Simulation summary

formula & space group & system & functional & cell volume per atom [Å3/atom] & lab value \\
\hline
K2PbCl6 & P-3m1 & - & r²SCAN & 29 & - \\
Ca$_2$Ga$_2$O$_5$ & Fmmm & - & SCAN+rVV10 & 12 & - \\
Ti6HfAl & P-6m2 & - & WC & 17 & - \\
chalcopyrite silver gallium diselenide & - & - & r²SCAN & 25 & volume 24.42 Å³/atom (diffraction) \\
IrRh & Pmmn & - & BEEF-vdW & 14 & - \\
Mo$_2$Si & I4/mcm & - & r²SCAN & 14 & - \\
Cu$_4$S$_3$Se$_3$Zr$_2$ & Cm & (001) plane strained biaxially by -4.5% & PET-MAD-S 1.6 (machine-learned potential) & 19 & - \\
As$_2$Ga$_7$P$_2$Sb$_3$ & R3m & - & PBEsol+D3 & 24 & - \\
BeMg$_3$Te$_4$ & Cm & - & PBEsol & 30 & - \\
L12 Pd$_3$Ti & Pm$\bar{3}$m & (001) plane strained biaxially by +1% & MEAM (force field) & 15 & unstrained Pd3Ti (Pm-3m): volume 13.94 Å³/atom (diffraction) \\
LaAu2ZnGa2 & P-3m1 & - & r2SCAN+D3(BJ) & 20 & - \\
ordered Mg$_{0.75}$Zn$_{0.25}$O & C2/m & (010) plane strained biaxially by +1.6% & rigid-ion Morse (force field) & 10 & - \\
Al$_2$As$_3$Ga & Immm & - & GFN1-xTB (tight binding) & 17 & - \\
CdCl$_2$Mn & C2/m & - & SOGGA & 24 & - \\
AsGa$_2$P$_3$SiZn & Cm & - & MACE-MPA-0 (machine-learned potential) & 21 & - \\
Cu$_2$HgS$_2$SeSiTe & Cm & - & SevenNet-l3i5 (machine-learned potential) & 23 & - \\
CaNRh & P4/mmm & - & PBEsol & 16 & - \\
B$_3$Ba$_4$LiN$_6$ & Im$\bar{3}$m & - & HSE06 & 17 & - \\
PdTi$_2$Zr & P4/mmm & - & r2SCAN+rVV10 & 18 & - \\
BaSc2Mg & Fm-3m & - & HSE06 & 30 & - \\
β-elemental tin & - & (110) plane strained biaxially by +2% & r²SCAN & 28 & unstrained Sn (I41/amd): volume 27.05 Å³/atom (diffraction) \\
Ga5AlAs4N2 & P3m1 & - & PBEsol & 19 & - \\
TiNb3Al4 & Pm & - & HSE06 & 16 & - \\
Co$_4$NbSc & F$\bar{4}$3m & (110) plane strained biaxially by -1% & PBEsol & 12 & - \\